DFT results

[MACE-MPA-0 (machine-learned potential)] TiZrHf₂N₄ [No. 10], +2% biaxial strain in the (100) plane: V/N = 11.6 Å3/atom
[PET-OMat-S (machine-learned potential)] NbZrCSi [No. 160]: V/N = 15.3 Å3/atom
[PBE] AuScGe [No. 216]: V/N = 20.7 Å3/atom; vs experiment: AuScGe (P63mc): volume = 18.34 Å³/atom (diffraction)
[rigid-ion Morse (force field)] Sr2CaTi3O9 [P4/mmm], at 4.5 GPa: V/N = 11.6 Å3/atom
[PET-OMAD-S (machine-learned potential)] Nb₃CN₂ [No. 59]: V/N = 10.7 Å3/atom
[PBE] Ge₅STe₄ [No. 139], at 4 GPa: V/N = 24.2 Å3/atom
[PBEsol] GaIn₂ [No. 63]: V/N = 23.0 Å3/atom
[PBE] TaWC2 [P-6m2]: V/N = 12.7 Å3/atom
[rev-vdW-DF2] Mo2SSe2Te [P3m1]: V/N = 21.5 Å3/atom
[PBEsol] HgCdSTe [No. 123], at 4.5 GPa: V/N = 22.5 Å3/atom
[WC] NiAs-type SnPt: V/N = 20.2 Å3/atom; vs experiment: volume = 19.91 Å³/atom (diffraction)
[PET-MAD-S 1.6 (machine-learned potential)] AgF [P63/mmc]: V/N = 17.9 Å3/atom; vs experiment: AgF (Fm-3m): volume = 14.89 Å³/atom (diffraction)
[SevenNet-0+D3(BJ) (machine-learned potential)] lithium barium fluoride [No. 221]: V/N = 13.0 Å3/atom
[MACE-MPA-0 (machine-learned potential)] MoAg [P4/nmm]: V/N = 17.2 Å3/atom
[MACE-MPA-0 (machine-learned potential)] SnC₃O₈ [No. 5]: V/N = 9.9 Å3/atom
[MACE-MPA-0 (machine-learned potential)] Ta₂ScYO₈ [No. 5]: V/N = 12.0 Å3/atom
[PET-OMat-S (machine-learned potential)] SnGe₃O₈ [No. 3]: V/N = 10.2 Å3/atom
[PET-MAD-S 1.6 (machine-learned potential)] CaCO3 [Pnma], -2% uniaxial strain along [001]: V/N = 12.4 Å3/atom; vs experiment: unstrained CaCO3 (Pnma): volume = 11.35 Å³/atom (diffraction)
[PET-OMat-S (machine-learned potential)] AlW [No. 63]: V/N = 15.4 Å3/atom
[PBEsol] Na6Se5O [P3]: V/N = 24.4 Å3/atom
[PET-OMAD-S (machine-learned potential)] tetragonal thallium indium ditelluride [No. 140]: V/N = 31.5 Å3/atom; vs experiment: volume = 32.28 Å³/atom (diffraction)
[PBE] BiCd₂ [No. 194]: V/N = 26.9 Å3/atom
[PBE] TaSbS₅ [No. 6]: V/N = 36.4 Å3/atom
[rev-vdW-DF2] MoWSeTe₃ [No. 156], at 2 GPa: V/N = 23.1 Å3/atom
[PBE] GaBiO₃ [No. 12], -0.8% uniaxial strain along [001]: V/N = 13.8 Å3/atom
[PET-OMAD-S (machine-learned potential)] GaInSb₂ [No. 8]: V/N = 31.5 Å3/atom
[PBE] indium nitride: V/N = 16.1 Å3/atom; vs experiment: volume = 15.39 Å³/atom (diffraction)
[PBEsol] Ta2Nb3C5 [P-6m2]: V/N = 11.3 Å3/atom
[PET-OMat-S (machine-learned potential)] titanium orthosilicate [No. 82], +0.5% biaxial strain in the (110) plane: V/N = 21.0 Å3/atom
[PBE] B2 cesium auride, at 4 GPa: V/N = 33.7 Å3/atom; vs experiment: CsAu (Pm-3m) at ambient pressure: volume = 38.60 Å³/atom (293 K, diffraction)
[PBE] Pt₃Co₃Fe₂ [No. 115], -2.4% uniaxial strain along [001]: V/N = 13.0 Å3/atom
[PBE] HfTi₂CN₂ [No. 156], +2% uniaxial strain along [0001]: V/N = 10.7 Å3/atom